Within r2SCAN meta-GGA, SnGe<sub>2</sub>Br<sub>6</sub> (space group P-3m1) is found to have a r2SCAN gap without the coupling of 2.13 eV.
Within r2SCAN meta-GGA, Rb<sub>3</sub>NaAg<sub>2</sub>Sb<sub>2</sub> (space group Pm) is found to have a r2SCAN gap without the coupling of 1.28 eV.
C11H11FO2 (space group P21) was studied in r2SCAN meta-GGA, where its r2SCAN gap without the coupling equals 3.79 eV.
K<sub>2</sub>BeSe<sub>2</sub> (space group Ibam) was studied in r2SCAN meta-GGA, where its r2SCAN gap without the coupling equals 3.40 eV.
Within r2SCAN meta-GGA, FrRbNaSb (space group P-3m1) is found to have a r2SCAN gap without the coupling of 0.66 eV.
AgHfO(PO<sub>4</sub>) (space group C2/c) was studied in r2SCAN meta-GGA, where its r2SCAN gap without the coupling equals 3.37 eV.
Within r2SCAN meta-GGA, Ca<sub>2</sub>BN<sub>2</sub>Cl (space group Pnma) is found to have a r2SCAN gap without the coupling of 3.89 eV. When it is measured, the band gap is 3.99 eV (powder, diffuse reflectance).
C<sub>18</sub>H<sub>24</sub>O<sub>2</sub> (space group P-1) was studied in r2SCAN meta-GGA, where its r2SCAN gap without the coupling equals 2.96 eV.
Within r2SCAN meta-GGA, Zr<sub>6</sub>Nb<sub>2</sub>O<sub>17</sub> (space group C2) is found to have a r2SCAN gap without the coupling of 3.38 eV.
BaAcSbTe (space group R3m) was studied in r2SCAN meta-GGA, where its r2SCAN gap without the coupling equals 0.85 eV.
Within r2SCAN meta-GGA, Se<sub>2</sub>F (space group P1) is found to have a r2SCAN gap without the coupling of 0.64 eV.
Within r2SCAN meta-GGA, Li<sub>2</sub>ZnSiTe<sub>4</sub> (space group I-4) is found to have a r2SCAN gap without the coupling of 1.93 eV.
Within r2SCAN meta-GGA, C10H8Br2CdN2 (space group C2/c) is found to have a r2SCAN gap without the coupling of 2.77 eV.
NaAcCl<sub>4</sub> (space group I4<sub>1</sub>/amd) was studied in r2SCAN meta-GGA, where its r2SCAN gap without the coupling equals 5.06 eV.
Within r2SCAN meta-GGA, orthorhombic zinc tin nitride (space group Pna2<sub>1</sub>) is found to have a r2SCAN gap without the coupling of 0.53 eV.
Within r2SCAN meta-GGA, C<sub>3</sub>H<sub>2</sub>F<sub>3</sub>N (space group P2<sub>1</sub>2<sub>1</sub>2<sub>1</sub>) is found to have a r2SCAN gap without the coupling of 6.79 eV.
KTl<sub>2</sub>SeF (space group P2<sub>1</sub>/m) was studied in r2SCAN meta-GGA, where its r2SCAN gap without the coupling equals 1.37 eV.
Within r2SCAN meta-GGA, CaYAgTe<sub>3</sub> (space group Cmcm) is found to have a r2SCAN gap without the coupling of 1.01 eV.
Ra<sub>3</sub>Ti<sub>2</sub>S<sub>7</sub> (space group I4/mmm) was studied in r2SCAN meta-GGA, where its r2SCAN gap without the coupling equals 0.16 eV.
Within r2SCAN meta-GGA, TlSO3Cl (space group R-3m) is found to have a r2SCAN gap without the coupling of 4.28 eV.
Ag2ThF6 (space group Immm) was studied in r2SCAN meta-GGA, where its r2SCAN gap without the coupling equals 2.73 eV.
ordered SnSe<sub>0.5</sub>S<sub>1.5</sub> (space group Pmn2<sub>1</sub>) was studied in r2SCAN meta-GGA, where its r2SCAN gap without the coupling equals 1.20 eV.
Within r2SCAN meta-GGA, ZrTiIr<sub>2</sub>Bi<sub>2</sub> (space group Pm) is found to have a r2SCAN gap without the coupling of 0.74 eV.
NaScPo<sub>2</sub> (space group R-3m) was studied in r2SCAN meta-GGA, where its r2SCAN gap without the coupling equals 0.76 eV.
Within r2SCAN meta-GGA, Ba<sub>4</sub>Zr<sub>3</sub>TiO<sub>12</sub> (space group P4/mmm) is found to have a r2SCAN gap without the coupling of 2.24 eV.
Within r2SCAN meta-GGA, TlBeGaCl<sub>4</sub> (space group P2<sub>1</sub>/m) is found to have a r2SCAN gap without the coupling of 3.39 eV.
Within r2SCAN meta-GGA, KZnGaF6 (space group Imma) is found to have a r2SCAN gap without the coupling of 4.66 eV.
Within r2SCAN meta-GGA, NiAs-type beryllium selenide is found to have a r2SCAN gap without the coupling of 0.76 eV. Experimentally, BeSe (F-43m) has a band gap of 4.2 eV.
K<sub>2</sub>SnSb<sub>2</sub>Se<sub>6</sub> (space group P-3) was studied in r2SCAN meta-GGA, where its r2SCAN gap without the coupling equals 0.89 eV.
Rb<sub>2</sub>NaInP<sub>2</sub> (space group Ibam) was studied in r2SCAN meta-GGA, where its r2SCAN gap without the coupling equals 1.54 eV.
yttrium monoxide (YO) (space group P-3m1) was studied in r2SCAN meta-GGA, where its r2SCAN gap without the coupling equals 0.83 eV.
CsMgInAs<sub>2</sub> (space group C2/m) was studied in r2SCAN meta-GGA, where its r2SCAN gap without the coupling equals 1.12 eV.